Computed values

Ge2 Ta1 Ti1 (space group R3̄m, No. 166); r2SCAN; mean atomic volume: 17.5 A^3/atom
cristobalite-type BAsO₄, at 9 GPa; PET-OMat-S (machine-learned potential); mean atomic volume: 10.5 A^3/atom; vs experiment: BAsO4 (I-4) at ambient pressure: volume 11.26 Å³/atom (diffraction)
Ba1 Pb3 Se4 (space group Pm3̄m, No. 221); PET-OMAD-S (machine-learned potential); mean atomic volume: 30.3 A^3/atom
Mg1 O1 (space group Fm3̄m, No. 225); r2SCAN; mean atomic volume: 9.2 A^3/atom; vs experiment: volume 9.34 Å³/atom (diffraction)